formula & symmetry & case & method & remark & result & experiment \\
\hline
MgZn2O3 & Cm & Al substituting for Zn (site 1 of 4), 1 in 12 & PBE+D3 & doubtful: it includes the strain energy of another functional's geometry & substitution energy -2.53 eV & - \\
CsKSiF6 & F-43m & - & DFT-LDA & - & transverse speed of sound in a polycrystal 1.468 km/s; elastic Debye temperature 195.0 K & - \\
In & - & (0001) film, about 8 Å thick, with Ag for the outermost In & r2SCAN meta-GGA & - & work function 4.17 eV & - \\
tetragonal SrTiO3 & I4/mcm & - & DFT (PBEsol) & doubtful & hole mass (harmonic mean over directions) 1.498 m_e & - \\
(110)-oriented B2 SrCd surface & - & 14.0 Å thick layer & r2SCAN meta-GGA & - & work function 2.88 eV & - \\
AlN & F-43m & neutral N interstitial, calculated in a cell of 32 atoms & HSE06@PBE & doubtful & computed widest gap near the Fermi level 1.753 eV & undoped AlN (zincblende, F-43m): band gap = 5.4 eV (298 K) \\
Sb2SeTe2 & R3m & isolated sheet, layer count 2 & PBE0@PBE & doubtful & electron affinity 3.70 eV & - \\
Fe4Pt4NiPd3 & P1 & - & DFT (PBE) & - & mean distance from Pd to its 12 nearest neighbours 2.731 Å & - \\
MgGeN2 & R3m & - & HSE06 hybrid DFT & - & computed widest gap near the Fermi level 1.303 eV; computed gap between filled and empty levels 1.303 eV & MgGeN2 (Pna21): band gap = 4.28 eV (film, optical transmittance) \\
(010)-oriented CoNiCuSn surface & P2_1/m & 6.4 Å thick layer & DFT (PBE) & - & density of states within about 0.2 eV of the Fermi level 0.985 states/eV per atom; spin polarisation near the Fermi level -50.55 %; largest spin moment on one atom 1.511 μB & - \\
zinc-blende SnC & F-43m & - & HSE06@PBE & - & computed band gap 1.47 eV & - \\
ordered Mg0.5Zn0.5I2 & P2/m & isolated sheet, layer count 2 & PBE+D3(BJ) & - & ionization energy 6.16 eV & - \\
MoN & P6_3/mmc & - & r2SCAN meta-GGA & - & density of states within about 0.2 eV of the Fermi level 0.349 states/eV per atom & - \\
PtAlGa & F-43m & - & DFT-LDA & doubtful: it includes the strain energy of another functional's geometry & energy of mixing from PtGa2 and PtAl2 in the Fm-3m structure -11.08 meV/atom & - \\
Tl3VSe4 & I-43m & - & DFT (PBEsol) & - & lattice constant a 7.659 Å & - \\
In3Ga2As5 & Cm & - & DFT (PBE) & - & lowest optical phonon at the zone centre (negative if imaginary) 47.50 cm⁻¹ & - \\
Ag2InGaS4 & I-4 & - & DFT (PBE) & - & lattice constant a 5.845 Å; lattice constant c 11.07 Å & - \\
PtS2 & P-3m1 & isolated sheet, layer count 2 & HSE03 & - & ionization energy 5.88 eV & - \\
ordered HgS0.5Se0.5 & P3m1 & - & SevenNet-l3i5 (machine-learned potential) & - & volume 29.0 Å³/atom & - \\
Ga2AlAsSb2 & I-4m2 & (100) surface, 8.0 Å film & PBE+D3(BJ) & - & computed band gap 0.00 eV & - \\
(100)-oriented TaReSi4 surface & C2/m & 4.0 Å thick layer & WC & - & work function 4.51 eV & - \\
NaCoO2 & Pmmn & (010) surface, 4.3 Å film & PET-OMat-S (machine-learned potential) & - & surface energy 0.27 J/m2 & - \\
ordered In0.5Al0.5N & P3m1 & neutral N antisite on the Al site, 36-atom cell, μ_i = μ_i(pure element) & DFT (PBEsol) & - & defect formation energy 7.46 eV & - \\
(010)-oriented PtNiSi2 surface & Pmc2_1 & 11.5 Å thick layer & DFT-LDA & - & surface energy 2.44 J/m2 & - \\